First-principles data

1. brannerite-type zinc metavanadate [C2/m]: r²SCAN atomic volume 11.1 Å³ per atom [observed: ZnV2O6 (C2): volume = 11.07 Å³/atom (diffraction)]